Calculated properties

1. BaMnO2 (P3121): PBEsol formation energy -2.06 eV per atom
2. Zn6NbZr (Amm2): HISS density of states within about 0.4 eV of the Fermi level 0.387 states/eV per atom
3. Sn2Sb2Te3S2 (Cm), -4.5% isotropic strain within the (100) plane: PBEsol volume 27.5 Å³ per atom
4. CrV2TiC4 (R3m), +0.75% isotropic strain within the (0001) plane: r²SCAN strain normal to the (0001) plane -0.461 %
5. Mo5MgS8 (F-43m), keeping the MgMo5Se8 lattice: MACE-MPA-0 (machine-learned potential) bulk modulus 32 GPa
6. MnCdO3 (I4/mcm), keeping the CdTiO3 lattice: optPBE-vdW calculated band gap 0.00 eV
7. MgY2Ag (P4mm): PET-OMat-S (machine-learned potential) formation energy -0.15 eV per atom
8. anti-K2NiF4-type Ca4As2O, -1.5% isotropic strain within the (100) plane: vdW-DF-cx electron effective mass 0.26 electron masses
9. IrAsS (Pmn21): PET-OMat-S (machine-learned potential) (remark: without LO-TO splitting) highest zone-center phonon 379 cm⁻¹
10. C6H8Cl2N2Pd (P2/c): r2SCAN+rVV10 lattice constant a 6.938 Å, lattice constant b 10.37 Å, lattice constant c 6.573 Å, density 2.236 g/cm³, mean distance to the nearest neighbour 1.277 Å, β of the conventional cell 116.3 °; vs experiment: a = 7.073, b = 10.408, c = 6.702 Å (single crystal, 296 K, single-crystal X-ray diffraction, on the paper's own axes)
11. Cu3AsS4 (Amm2): HSE06 calculated band gap 0.00 eV; vs experiment: Cu3AsS4 (phase not stated): band gap = 1.24 eV (298 K)
12. Zn3BeS4 (P-43m): HSE06 calculated smallest direct gap 3.964 eV, hole mass (harmonic mean over directions) 0.468 m_e
13. ZnHg4SeTe4 (Cm): PBEsol volume 31.8 Å³ per atom
14. Mo3NP (Cmcm), keeping the Cr3NP lattice: PBEsol+DMFT largest lasting moment of a d shell in the paramagnet 0.063 μB, largest instantaneous moment of a d shell 1.708 μB, mass enhancement of the quasiparticles 1.109
15. Al9Cu4Ni2 (P-3m1), under 5 GPa pressure: r²SCAN density of states within about 0.4 eV of the Fermi level 0.209 states/eV per atom
16. SnCo4Mn3 (P4/mmm): r²SCAN density 8.680 g/cm³, mean distance to the nearest neighbour 2.495 Å, lattice constant a 5.796 Å, lattice constant c 2.957 Å, mean distance from the Sn site to its 8 nearest neighbours 2.592 Å